[the Hubbard-I limit (on PBEsol, with multiplets scaled to measurement)] TmGa2Te3 (Immm): valence state of the f-block ion (Hubbard-I limit) = 3, valence-band-to-f charge-transfer energy in the Hubbard-I approximation = 1.5 eV